DFT results

| Formula | Space group | Case | Theory | Remark | Highest phonon wavenumber at q = 0 (without LO–TO splitting) [1/cm] | experiment |
|---|---|---|---|---|---|---|
| InGa3Se2S2 | P3m1 | - | PBE+D3(BJ) | without LO-TO splitting | 320 | - |
| ZrSi₇C₈ | P3m1 | - | SevenNet-l3i5 (machine-learned potential) | without LO-TO splitting | 887 | - |
| ordered Si₀.₅Ge₂.₅P₄ | Pm | - | SevenNet-0 (machine-learned potential) | without LO-TO splitting | 458 | - |
| ordered CdS₀.₆Se₀.₄ | R3m | biaxially strained by +1% in the (0001) plane | r²SCAN | without LO-TO splitting | 287 | - |
| ordered Cd₀.₇₅Zn₀.₂₅S | P4̄3m | at 3 gigapascals | LDA | without LO-TO splitting | 327 | - |
| ordered Si₀.₁₂₅Ge₀.₈₇₅ | Amm2 | +2% axial strain along [010] at fixed cross-section | GFN1-xTB (tight binding) | without LO-TO splitting | 302 | - |
| Ba₂AsVO₆ | P4/mmm | - | PET-OMat-S (machine-learned potential) | without LO-TO splitting | 530 | - |
| Na₂OsCl₃Br₃ | Fmm2 | - | MACE-MPA-0 (machine-learned potential) | without LO-TO splitting | 297 | - |
| molybdenum mononitride (MoN) | P6₃/mmc | - | PBE | without LO-TO splitting | 589 | - |
| La₂RuAlO₆ | Fm3̄m | - | MACE-MPA-0 (machine-learned potential) | without LO-TO splitting | 712 | - |
| scandia (Sc₂O₃) | R3̄c | - | PBEsol | without LO-TO splitting | 638 | Sc2O3 (Ia-3): highest zone-centre phonon 669 cm⁻¹ (powder, Raman) |
| ordered Ta₀.₂₅Nb₀.₇₅As₀.₅Sb₀.₅ | Pmm2 | - | PBEsol | without LO-TO splitting | 257 | - |
| Rb₂SnO₂ | P2₁2₁2₁ | biaxially strained by -1.5% in the (001) plane | r²SCAN | without LO-TO splitting | 622 | - |
| zirconium nitride (ZrN) | P6₃/mmc | - | r²SCAN | without LO-TO splitting | 459 | - |
| ordered Ge₀.₅SiSn₀.₅C | Imm2 | - | MACE-MPA-0 (machine-learned potential) | doubtful: it relaxed to a cell whose proportions differ from the given one's by over 8%; without LO-TO splitting | 699 | - |
| lithium arsenide (Li₃As) | Fm3̄m | - | PET-OMAD-S (machine-learned potential) | without LO-TO splitting | 380 | - |
| ordered Ge₀.₅Si₀.₅O₂ | F4̄3m | - | RPBE | without LO-TO splitting | 1089 | - |
| ordered SnS₀.₂Te₀.₈ | I4/mmm | - | PET-OMat-S (machine-learned potential) | without LO-TO splitting | 169 | - |
| Cu₂CdO₄ | Fd3̄m | - | SevenNet-0 (machine-learned potential) | without LO-TO splitting | 572 | - |
| YSc₃AlN₅ | R3m | - | r²SCAN | without LO-TO splitting | 688 | - |
| PbB₂CGe | Ima2 | - | MACE-MPA-0 (machine-learned potential) | without LO-TO splitting | 970 | - |
| wurtzite indium phosphide | - | - | r2SCAN+D4 | without LO-TO splitting | 336 | InP (zinc blende, F-43m): highest zone-centre phonon 302 cm⁻¹ (confocal micro-Raman) |
| ordered PbS₀.₂₅Se₀.₇₅ | P4/mmm | under uniaxial strain of -4.5% in the [001] direction | r²SCAN | without LO-TO splitting | 221 | - |
| ordered Cd₀.₅Zn₀.₅Te | P3m1 | biaxially strained by -0.75% in the (0001) plane | CHGNet 0.3.0 (machine-learned potential) | without LO-TO splitting | 131 | - |
| Fe₇Co₄Ni₃ | P4mm | - | MACE-MPA-0 (machine-learned potential) | without LO-TO splitting | 257 | - |
| ordered Ge₀.₇₅Si₀.₂₅ | R3̄m | - | PET-MAD-S 1.6 (machine-learned potential) | without LO-TO splitting | 465 | - |
| GaTe | - | sheet, -1.2% biaxial strain in its plane | MACE-MPA-0 (machine-learned potential) | without LO-TO splitting | 243 | - |
| Sb2S2Te | I4/mmm | - | PET-OMat-S (machine-learned potential) | without LO-TO splitting | 267 | - |
| half-Heusler MgNiBi | - | at 1 gigapascals | CHGNet 0.3.0 (machine-learned potential) | without LO-TO splitting | 157 | - |
| SnSi5 | Amm2 | - | GFN1-xTB (tight binding) | without LO-TO splitting | 483 | - |
| La2PbSnS6 | I4/m | - | MACE-MPA-0 (machine-learned potential) | without LO-TO splitting | 350 | - |
| bismuth(III) oxide (Bi₂O₃) | P3̄m1 | at 1.5 gigapascals | PBE | without LO-TO splitting | 410 | - |